Compound; Space group; System; measured; Method; V/N [Å^3/atom]
monoclinic Zn2TeS; Cm, No. 8; -; -; DFT-r2SCAN; 24
rhombohedral Ag2F3; R-3c, No. 167; -; -; DFT-r2SCAN; 15
orthorhombic Th4NiGe8; Pmm2, No. 25; -; -; DFT-r2SCAN; 22
LaTe3; Cmcm; -; -; optB86b-vdW; 32
monoclinic FeSbO2F2; C2/c, No. 15; -; volume = 13.15 Å³/atom (293 K, diffraction); r2SCAN+U; 13
L21 Co2MnSb; -; -; -; DFT-r2SCAN; 13
rhombohedral UTaC2; R-3m, No. 166; -; -; DFT-r2SCAN; 13
Nb5Sb4; I4/m; -; volume = 21.02 Å³/atom (diffraction); DFT-r2SCAN; 21
monoclinic AgFeF5; C2/c, No. 15; -; -; DFT-r2SCAN; 14
C15 CaAl2; Fd-3m; -; volume = 21.49 Å³/atom (diffraction); DFT-r2SCAN; 21
tetragonal Zr9S2; I4_1/amd, No. 141; -; volume = 20.77 Å³/atom (diffraction); DFT-r2SCAN; 21
CsCl-type caesium iodide; -; -; volume = 47.62 Å³/atom (diffraction); DFT-r2SCAN; 49
orthorhombic LuRuGe2; Pbam, No. 55; -; -; DFT-r2SCAN; 17
orthorhombic KLi2FeO3; Cmcm, No. 63; -; -; r2SCAN+U; 12
tetragonal cadmium diarsenide (CdAs2); I4_122, No. 98; -; -; DFT-r2SCAN; 25
monoclinic TlCr3O8; C2/m, No. 12; -; -; r2SCAN+U; 15
monoclinic Mg2AsF; P2_1/m, No. 11; -; -; DFT-r2SCAN; 17
monoclinic C14S4F8; P2_1/c, No. 14; -; volume = 14.04 Å³/atom (293 K, diffraction); r2SCAN+D4; 14
CdIn4As4Se; R3m; -; -; r2SCAN+rVV10; 28
mullite-type YMn2O5; -; -; -; DFT-HSE06; 11
NaCl-type neodymium monotelluride; -; no spin; NdTe (Fm-3m): volume = 30.69 Å³/atom (diffraction); DFT-r2SCAN; 32
monoclinic dithallium tritelluride (Tl2Te3); C2/c, No. 15; -; Tl2Te3 (Cc): volume = 32.91 Å³/atom (diffraction); DFT-r2SCAN; 35
orthorhombic La3SbTe2; Immm, No. 71; -; -; DFT-r2SCAN; 35
Al2VO5; Cmcm; -; -; r2SCAN+U+rVV10; 10